DFT results

optB86b-vdW gives In3BSbAs3 in R3m a DOS within ~0.2 eV of EF of 0.034 states/eV per atom.
PET-MAD-S 1.6+D3(BJ) (machine-learned potential) predicts that molybdenum bromide (MoBr6) in P-31m (at p = 1.5 GPa) (remark: without LO-TO splitting) has a top zone-centre optical mode of 249 1/cm.
r²SCAN+D3(BJ)-ATM gives the Zr-Ti-Mo-Li compound ZrTiMoLi in F-43m a DOS within ~0.2 eV of EF of 0.675 states/eV per atom, a mean magnitude of the group velocity on the Fermi surface of 3.960 10⁵ m/s, an orientationally averaged unscreened plasma frequency of 4.141 eV and a directionally averaged resistivity–mean free path product of 12.00 10⁻¹⁶ Ω m².
DFT (PBEsol) predicts that magnesium beryllium zinc selenide (MgBeZn2Se4) in P3m1 has a θD from elastic constants of 279.4 K.
DFT (r2SCAN) predicts that BaSr2CaSe2S2 in P2/m has an orientationally averaged effective hole mass (harmonic average) of 0.507 mₑ, a maximum zone-centre vibrational frequency of the computational cell of 226.4 1/cm and an energy relative to the composition-weighted average of BaSr2CaSe4 and BaSr2CaS4 in their P2/m forms of 23.52 meV atom⁻¹.
In experiments on MnSe (P63mc), the volume is 24.70 Å³/atom (diffraction). hybrid DFT (HSE06) predicts that manganese selenide (MnSe) in Cmc2_1 has an average volume per atom of 25.9 Å³/atom.
DFT (r2SCAN) predicts that ZnCd3SeTe3 in Cm (remark: without LO-TO splitting) has a top zone-centre optical mode of 183 1/cm.
DFT (PBEsol) gives Nb4ZnAlN2 in P-6m2 a formation energy from the elements of -0.74 eV atom⁻¹.
DFT (r2SCAN) gives Sr2OBr2 in Ibam a maximum zone-centre vibrational frequency of the computational cell of 473.1 1/cm.
DFT (PBEsol) gives La2SrO2F4 in I4/mmm an average electron effective mass of 0.74 mₑ.
HSE06+BSE predicts that calcium molybdenum oxide (Ca2MoO5) in C2 (at p = 6 GPa) has an EB of the lowest-lying direct exciton of 1.724 eV, a lowest bright exciton energy of 3.433 eV and a n_BSE(589 nm) of 2.065.
DFT (r2SCAN) gives the La-Zn compound LaZn in Imma an e-ph coupling constant of 0.962 and an electron mean free path (EMFP) at 300 K of 2.856 nm.
DFT (LDA) predicts that TaNiGa in P-6m2 has a formation energy from the elements of -0.34 eV atom⁻¹.
DFT (PBEsol) gives hafnium lead germanide (Hf4PbGe) in I422 a lowest zone-center optical phonon frequency (negative if imaginary) of 51.16 1/cm.
DFT (PBEsol) predicts that cesium sodium lanthanum iodide (CsNa2LaI6) in R3 has a theoretical minimum direct band gap of 3.114 eV.
r²SCAN+D3(BJ) gives Mg2PbGeBi4 in I-4 a theoretical band-gap energy of 0.00 eV.
hybrid DFT (HSE06) gives strontium tin fluoride (SrSnF6) in P312 a theoretical band-gap energy of 8.03 eV.
DFT (PBEsol) gives Na3Fr2ICl4 in Cm a density of 3.977 g/cm^3, an average nearest-neighbor distance ⟨dNN⟩ of 2.914 angstrom, a cell length a of 15.67 angstrom, a cell length b of 4.592 angstrom, a c-axis length of 11.10 angstrom and an interaxial angle β in the conventional cell of 125.0 deg.
hybrid DFT (HSE06) gives the Lu-Au-Li compound Lu4Au3Li in P4/mmm a theoretical band-gap energy of 0.00 eV.
OFR2 predicts that cesium silver antimonide (Cs3Ag3Sb2) in R-3m has a formation energy from the elements of -0.38 eV atom⁻¹.
MS2 gives hcp Ru in P63/mmc (-2% uniaxial strain along [1-100]) a DOS within ~0.2 eV of EF of 0.782 states/eV per atom and a mean magnitude of the group velocity on the Fermi surface of 6.629 10⁵ m/s.
DFT (PBEsol) predicts that NaAg2BiCl6 in R3 has an arithmetic mean of the Voigt and Reuss shear moduli of 6.07 GPa, an E_Hill of 17.11 GPa, a second-order elastic constant C11 of 41.56 GPa, a second-order elastic constant C12 of 29.87 GPa, a second-order elastic constant C13 of 26.81 GPa and a second-order elastic constant C33 of 35.31 GPa.
BEEF-vdW predicts that Ga5AlN3P3 in Cm has a formation energy from the elements of -0.25 eV atom⁻¹.
DFT (PBEsol) predicts that the Nb-Ni compound NbNi2 in Fd-3m has a lowest zone-center optical phonon frequency (negative if imaginary) of 87.91 1/cm.